We ran PBEsol on a sheet of CoCrS2Br2 (+0.8% biaxial strain in its plane) and found that its N(E) within ~0.2 eV of E_F is 0.232 states/eV per atom, its spin polarization around the Fermi energy is 28.46 %, its maximum local spin moment is 2.760 Bohr magnetons, its E_strain is 1.114 meV/atom and its avg. in-plane σ_2D (tension > 0) is 0.913 N/m.
Experiment gives Cu2O (Pn-3m) a volume of 12.97 Å³/atom (diffraction). When cuprite (Cu₂O) is calculated with vdW-DF, the average volume per atom is 14.1 Å3/atom.
Experimentally, TiO2 (tetragonal) has a band gap of 3.05 eV. When TiO₂ [P6₂22, hexagonal] is calculated with GLLB-SC, the calculated VBM–CBM gap is 5.86 eV.
When NaLi₂ [Fd3̄m, cubic] (at a pressure of 2.5 GPa) is calculated with r2SCAN, the N(E) within ~0.2 eV of E_F is 0.421 states/eV per atom.
We ran LAK on YLuF₆ [P2/m, monoclinic] and found that its electron effective mass m* is 0.54 m_0.
When Ag [Im3̄m, cubic] is calculated with LDA, the N(E) within ~0.2 eV of E_F is 0.271 states/eV per atom and the average Fermi velocity is 13.94 10⁵ m/s.
When GeSi5C6 [P31m] (on the lattice of SnSi5C6) is calculated with PBE0@PBE, the calculated smallest direct gap is 3.950 eV.
When Ruddlesden–Popper KLaTiO₄ is calculated with MACE-MPA-0 (machine-learned potential) (remark: without LO-TO splitting), the highest phonon wavenumber at q = 0 (without LO–TO splitting) is 855 cm⁻¹.